Computed values

Compound, Space group, Case, experiment, Method, Remark, Result
zinc-blende BeSe, F-43m, +1.2% biaxial strain in the (111) plane, "unstrained BeSe (zincblende, F-43m): smallest direct gap 5.5 eV (direct gap at zone centre)", GW (G0W0@HSE06), -, computed smallest direct gap 5.862 eV
titanium orthosilicate, #82, +3% equibiaxial strain in (001), -, GW (G0W0@HSE06), -, computed smallest direct gap 7.700 eV
TiMnRhGe, #216, +0.8% equibiaxial strain in (001), -, hybrid DFT (HSE06), -, "computed smallest direct gap 1.442 eV; energy relative to the unstrained cell 2.217 meV/atom; mean in-plane stress, positive in tension 3.379 GPa"
Hf2SnS4Se2, #164, -, -, HSE06+D3, -, computed smallest direct gap 1.757 eV
Pb3HgSe2Te2, #160, -, -, hybrid DFT (HSE06), -, computed smallest direct gap 1.289 eV
Ti2SnGeO8, #65, lattice fixed to that of Hf2SnGeO8, -, DSH, -, computed smallest direct gap 3.541 eV
Pb3ZnSTe2Se, #6, "ε = +2.4% along [001], all other strain components zero", -, DFT-PBEsol, -, computed smallest direct gap 0.604 eV
CaBi2HfO6, #146, -2.4% equibiaxial strain in (0001), -, GW (G0W0@r2SCAN), -, computed smallest direct gap 4.491 eV
Ba2BiI, #166, -, -, GLLB-SC, -, computed smallest direct gap 2.292 eV
lead hafnate, #160, pressure: 10 GPa, "PbHfO3 (perovskite, Pbam) at ambient pressure: band gap 3.4 eV (optical measurement)", hybrid DFT (HSE06), -, computed smallest direct gap 4.011 eV
MgZn2S3, #186, lattice fixed to that of CdZn2S3, -, DD-PBE0, -, computed smallest direct gap 3.749 eV
RbLiCdO2, #12, +2% equibiaxial strain in (001), -, DFT-PBEsol, -, computed smallest direct gap 1.308 eV
ferroelectric orthorhombic hafnium dioxide, -, -, "HfO2 (monoclinic, P21/c): smallest direct gap 5.61 eV (powder, 300 K, diffuse reflectance)", WC, -, computed smallest direct gap 4.453 eV
Ca2SbBr, P4/mmm, -, -, revM11, -, computed smallest direct gap 4.809 eV
NaSrRhF6, #149, -, -, hybrid DFT (HSE06), -, computed smallest direct gap 4.694 eV
tetragonal yttrium niobate, -, under uniaxial strain of -0.75% in the [001] direction, unstrained YNbO4 (C2/c): band gap 4.1 eV, BLYP, -, computed smallest direct gap 3.943 eV
GaAl2As3, #156, lattice fixed to that of InAl2As3, -, rSCAN, -, computed smallest direct gap 1.105 eV
BeZn4SeTe4, #44, -1.5% equibiaxial strain in (001), -, DD-r2SCANH+SOC, -, computed smallest direct gap 2.466 eV
BeZn3Te4, #156, -, -, r2SCANh, -, computed smallest direct gap 2.660 eV
RbCsZn2P2, P-3m1, -, -, r2SCANh+SOC, -, computed smallest direct gap 1.562 eV
InAlSb2, #115, -1% equibiaxial strain in (001), -, PBEsol+SOC, -, computed smallest direct gap 0.284 eV
KLiSnS2, C2/m, at 1 GPa, -, DD-RSH-CAM, -, computed smallest direct gap 3.117 eV
ZrSe2Br2, #12, -, -, r2SCAN+D3(BJ), -, computed smallest direct gap 1.397 eV
Bi2Sb2S3, #166, -, -, DFT (LDA), doubtful: the gap is so narrow that the bands may be crossed or inverted, computed smallest direct gap 0.019 eV